First-principles data

Q: What does r2SCAN+rVV10 give for tetragonal CdTl2GeTe4 (I-42m)?
A: The theoretical Eg^dir is 0.55 eV.

Task: estimate the HSE result for triclinic PrB2O4Cl (P-1) (remark: 4f levels left out).
Answer: theoretical Eg^dir 6.61 eV

Task: estimate the r2SCANh result for orthorhombic LuSBr (Pmmn).
Answer: theoretical Eg^dir 3.92 eV, crystal density 5.34 g/cc and E_compound − E_competing phases -19 meV atom⁻¹
Experiment gives it a density of 5.67 g/cm³ (FeOCl type, X-ray density).

Q: What does r²SCAN give for Mn2OBr2 (Fddd)?
A: The theoretical Eg^dir is 2.02 eV.

Task: estimate the PBE0 result for B1 strontia.
Answer: theoretical Eg^dir 5.63 eV and crystal density 5.03 g/cc
In the lab, it shows a smallest direct gap of 5.79 eV (NaCl type, single crystal, 2 K, direct gap at X point) and a density of 5.1 g/cm³ (rock-salt).

Task: estimate the r2SCAN+rVV10 result for triclinic Al3Li2Cs2Cl13 (P1).
Answer: theoretical Eg^dir 5.99 eV

Task: estimate the HSEsol result for BaMgOTe (P63mc).
Answer: theoretical Eg^dir 3.63 eV, crystal density 4.79 g/cc and E_compound − E_competing phases 388 meV atom⁻¹

Q: What does r2SCAN+U give for MnNp2O6 (Immm)?
A: The theoretical Eg^dir is 0.78 eV.

Task: estimate the GGA-PBEsol result for cubic CoScH6 (F-43m).
Answer: theoretical Eg^dir 1.82 eV

Q: What does HSE give for orthorhombic Be4ZnO5 (Cmc2_1)?
A: The theoretical Eg^dir is 6.70 eV.

Q: What does r2SCAN+rVV10 give for Gd2CF2 (P-3m1)?
A: The theoretical Eg^dir is 1.37 eV.

Q: What does r2SCANh give for rhombohedral ordered MgSe0.2S0.8 (R3m)?
A: The theoretical Eg^dir is 4.21 eV, the crystal density is 3.01 g/cc and the E_compound − E_competing phases is 18 meV atom⁻¹.

Q: What does HSE give for monoclinic ZrSeS (P2_1/m)?
A: The theoretical Eg^dir is 1.50 eV.

Task: estimate the HSE result for trigonal BeGeN2 (P-3m1).
Answer: theoretical Eg^dir 3.92 eV
Experimentally, BeGeN2 (Pmc21) has a band gap of 4.9 eV (powder, diffuse reflectance).

Task: estimate the HSE result for cubic IrCaNaH6 (F-43m).
Answer: theoretical Eg^dir 4.84 eV

Task: estimate the HSE result for LiLa2RuO6 (P42/n).
Answer: theoretical Eg^dir 2.53 eV

Q: What does HSE give for hexagonal CoI3O9 (P6_3)?
A: The theoretical Eg^dir is 3.96 eV and the theoretical band gap with SOC is 3.88 eV.

Q: What does r2SCAN+D4 give for monoclinic SiH2F2·H2O (P2_1)?
A: The theoretical Eg^dir is 7.37 eV.

Task: estimate the r²SCAN result for cubic GaScRb2F6 (Fm-3m).
Answer: theoretical Eg^dir 4.59 eV

Task: estimate the r2SCAN+rVV10 result for hexagonal ScLu2RbO5 (P-6m2).
Answer: theoretical Eg^dir 3.87 eV

Task: estimate the HSE result for Li8Au2S5 (I4/m).
Answer: theoretical Eg^dir 2.97 eV

Task: estimate the HSE result for BaAl2O(BO3)2 (R32).
Answer: theoretical Eg^dir 6.42 eV, crystal density 3.02 g/cc and E_compound − E_competing phases -2 meV atom⁻¹
In experiments on it, the optical gap is 6.19 eV.

Q: What does HSE give for monoclinic Sb4Se3SI4 (Pm)?
A: The theoretical Eg^dir is 2.00 eV.

Task: estimate the r²SCAN result for monoclinic RuCrBaH6 (Cc).
Answer: theoretical Eg^dir 0.96 eV